Calculated properties

formula	symmetry	system	lab value	method	remark	result
Nb	Im-3m	-	a = 3.306 Å (diffraction), density 8.6 g/cm³ (bcc, 293 K)	GGA-PBE	-	lattice constant a 3.313 Å; density 8.484 g/cm³; mean distance to the nearest neighbour 2.869 Å
CuAu-ordered AsGa2P	-	(001) plane strained biaxially by +1%, remaining dimensions unchanged	-	GGA-PBE	-	energy relative to the unstrained cell 1.910 meV/atom; mean in-plane stress, positive in tension 1.515 GPa
Co-Pt-Ni compound CoPt3Ni2	C2/m	under biaxial strain of +1.5% in the (001) plane	-	SevenNet-l3i5 (machine-learned potential)	-	energy relative to the unstrained cell 3.997 meV/atom; mean in-plane stress, positive in tension 3.032 GPa
gamma-Ge3N4	Fd-3m	-	refractive index 2.4 (Brillouin scattering combined with laser ultrasonics)	GGA-PBE	-	lowest optical phonon at the zone centre (negative if imaginary) 144.3 cm⁻¹; mean electronic relative permittivity 7.079; long-wavelength refractive index (mean over directions) 2.661; birefringence (extraordinary less ordinary index) 0.000
AuCu2AsSe3S	Cm	-3% uniaxial strain along [001]	-	GGA-PBE	-	lattice constant a 8.273 Å; lattice constant b 8.061 Å; lattice constant c 5.406 Å; density 6.155 g/cm³; mean distance to the nearest neighbour 2.370 Å; shortest distance from S to its first shell of neighbours 2.296 Å
Fe-Co-Pt compound FeCo2Pt	Cm	uniaxial strain ∥ [001]: -0.75%	-	GGA-PBE	-	lattice constant a 8.965 Å; lattice constant b 5.291 Å; lattice constant c 6.308 Å; density 12.28 g/cm³; mean distance to the nearest neighbour 2.526 Å; shortest distance from Co to its first shell of neighbours 2.483 Å
CSiW2	P4/mmm	-	-	GGA-PBE	-	density of states within about 0.2 eV of the Fermi level 0.592 states/eV per atom; mean Fermi velocity 5.076 10⁵ m/s; shear modulus (Hill average) 76.40 GPa; Young's modulus (Hill average) 207.6 GPa; elastic constant C11 339.8 GPa; elastic constant C12 276.1 GPa
BaAl2ZrO6	R32	at 4.5 GPa	-	GGA-PBEsol	-	lattice constant a 5.312 Å; lattice constant c 12.99 Å; density 5.940 g/cm³; mean distance to the nearest neighbour 1.982 Å; shortest distance from Al to its first shell of neighbours 1.860 Å; longest distance from Al to its first shell of neighbours 1.995 Å
stumpflite (PtSb)	-	initial space group P63/mmc	volume 20.10 Å³/atom (diffraction)	GGA-PBEsol	-	volume 21 Å³/atom
strontium barium titanium oxide SrBaTi2O6	P4/mmm	-	-	rigid-ion Morse (force field)	-	shear modulus (Hill average) 90.62 GPa; Young's modulus (Hill average) 229.9 GPa; elastic constant C11 238.5 GPa; elastic constant C12 131.0 GPa; elastic constant C13 127.9 GPa; elastic constant C33 237.2 GPa
La-Mn-Ga compound LaMn4Ga8	I4/mmm	-	-	PET-OMat-S (machine-learned potential)	-	elastic constant C44 47.06 GPa; Poisson's ratio (Hill average) 0.232; longitudinal speed of sound in a polycrystal 4.388 km/s; transverse speed of sound in a polycrystal 2.593 km/s; elastic Debye temperature 338.8 K
Ag-Zr compound AgZr2	Cmcm	-	-	EAM (force field)	doubtful: it relaxed to a cell whose proportions differ from the given one's by over 8%	energy relative to the I4/mmm order -0.324 meV/atom
NaLaTi2O6	Imm2	-	-	GGA-PBE	-	energy relative to the P4/mmm structure 12.06 meV/atom
La2RuScO6	P4/mmm	at 3 GPa	-	LAK	-	magnetic moment 0.1 μB/atom
hafnium titanium nickel silicide Hf2TiNiSi4	Pm	+3.6% shear deformation between [100] and [010]	-	optB88-vdW	-	calculated band gap 0.0 eV
Ni-Co-Pt compound NiCoPt6	P4mm	-	-	GGA-PBEsol	not the ground state	magnetic moment 0.0 μB/atom
magnesium zinc oxide Mg3ZnO4	R-3m	uniaxial strain ∥ [11-20]: -1%	-	rigid-ion Morse (force field)	without LO-TO splitting	highest zone-center phonon 721 cm-1
GeSi2O6	C222	+2.4% biaxial strain in the (001) plane, other dimensions held	-	GGA-PBEsol	-	mean distance to the nearest neighbour 1.647 Å; shortest distance from Si to its first shell of neighbours 1.634 Å; longest distance from Si to its first shell of neighbours 1.635 Å
GeS8SiTiZr	I-4m2	at 10 GPa	-	revTPSS	doubtful	density of states within about 0.4 eV of the Fermi level 0.333 states/eV per atom
strontium calcium ruthenium oxide SrCaRu2O6	I-42m	at 4 GPa	-	GGA-PBEsol	-	lattice constant a 5.380 Å; lattice constant c 7.830 Å; density 6.241 g/cm³; mean distance to the nearest neighbour 2.053 Å; shortest distance from O to its first shell of neighbours 1.957 Å; longest distance from O to its first shell of neighbours 1.961 Å
Ag-Cu-Sn compound Ag5CuSn2	Pmm2	uniaxial strain ∥ [100]: -1.2%	-	PET-MAD-S 1.6 (machine-learned potential)	-	energy relative to the unstrained cell 0.617 meV/atom; uniaxial stress, positive in tension -0.903 GPa
Co2Al9	P21/c	-	formation enthalpy -330 kJ/mol	r2SCAN+rVV10	doubtful: it includes the strain energy of another functional's geometry	formation energy -0.3 eV/atom
PdCo2	P-3m1	-	-	GGA-PBE	-	volume 13 Å³/atom
ZrPdSe4	P2/m	+2.4% uniaxial strain along [001]	-	DFT-LDA	-	density of states within about 0.2 eV of the Fermi level 0.298 states/eV per atom; energy relative to the unstrained cell 1.917 meV/atom; uniaxial stress, positive in tension 1.288 GPa
Zn4ZrSb2As2	P4/mmm	-3% biaxial strain in the (001) plane	-	GGA-PBE	-	volume 22 Å³/atom
Ge2Ni5PtSi4	Pm	under biaxial strain of -1.5% in the (010) plane	-	MACE-MPA-0 (machine-learned potential)	-	energy relative to the unstrained cell 4.112 meV/atom; mean in-plane stress, positive in tension -3.577 GPa
Nb2S3Se	P-3m1	-	-	PET-OMAD-S (machine-learned potential)	doubtful: it includes the strain energy of another functional's geometry	energy relative to the P-6m2 order with 15% unlike pairs -1.839 meV/atom
GeSc4Te7	P-3m1	-	-	rev-vdW-DF2	-	density 5.424 g/cm³; mean distance to the nearest neighbour 2.888 Å; lattice constant a 4.129 Å; mean distance from the Sc site to its 6 nearest neighbours 2.942 Å
NiPS3 (nickel phosphorus trisulfide)	C2/m	(001) plane strained biaxially by +1%, remaining dimensions unchanged	-	SCAN	-	magnetic moment 0.0 μB/atom
Hg2STe	P3m1	constrained to the Cd2STe lattice	-	GGA-PBE	-	mean distance to the nearest neighbour 2.647 Å; mean distance from the Hg site to its 4 nearest neighbours 2.729 Å
cesium sodium iron fluoride Cs2NaFeF6	Fm-3m	-	volume 16.68 Å³/atom (diffraction)	GGA-PBEsol	-	volume 16 Å³/atom
Fe (iron)	Im-3m	relaxed from Fmmm	volume 11.78 Å³/atom (diffraction)	GGA-PBEsol	-	volume 11 Å³/atom